Simulation summary

With PET-OMat-S (machine-learned potential), we obtain for tetragonal CuBiOTe [P4/nmm, #129] a volume of 20.0 Å³ per atom.
Calculations on cubic LaAlO3 [Pm-3m] with DFT (PBEsol) yield a volume of 10.8 Å³ per atom. Measurements on it find a volume of 11.08 Å³/atom (diffraction).